Simulation summary

formula & space group & case & observed & method & remark & result \\
\hline
Au1 Ge1 Sb1 & F-43m, #216 & - & - & DFT-PBEsol & without LO-TO splitting & highest phonon wavenumber at q = 0 (without LO–TO splitting) 120 cm-1 \\
Hg2 Mg3 S4 Se2 Zn1 & P1, #1 & - & - & r²SCAN-L & - & me* 0.21 m₀ \\
Ge3 Mg4 Se5 Te2 & R3m, #160 & under biaxial strain of -3% in the (0001) plane, other dimensions fixed & - & mBEEF & - & me* 0.26 m₀ \\
Ba2 I1 K1 O6 & Fm-3m, #225 & - & - & DFT-PBEsol & - & shear modulus (VRH average) 32.79 GPa; polycrystalline Young's modulus (Hill) 86.96 GPa; C11 182.4 GPa; C12 33.71 GPa; C44 17.57 GPa; isotropic Poisson ratio (VRH) 0.326 \\
B1 I3 & P63/m, #176 & at a pressure of 4 GPa & B1 I3 (P63/m) at ambient pressure: volume 38.48 Å³/atom (diffraction) & DFT (LDA) & - & volume 28.3 Å3/atom \\
NaLaTa2O6 & Fm-3m & - & - & DFT-PBEsol & without LO-TO splitting & highest phonon wavenumber at q = 0 (without LO–TO splitting) 845 cm-1 \\
Co5 Fe2 Ni1 & I4/mmm, #139 & -3% [001] uniaxial strain, lateral dimensions fixed & - & DFT-PBEsol & - & electronic density of states near the Fermi level (within about 0.2 eV) 1.073 states/eV per atom; near-EF spin polarization -44.02 %; maximum local spin moment 2.456 μB; magnetocrystalline anisotropy per atom (positive favours an easy axis over an easy plane) -0.015 meV/atom; magnetocrystalline anisotropy energy density (positive for an easy axis) -0.236 MJ/m³; orbital moment m_orb of the most strongly magnetic element 0.044 μB \\
Sc2MnRuCo4C2 & I4/mmm & - & - & PET-OMat-S (machine-learned potential) & - & compression modulus 192 GPa \\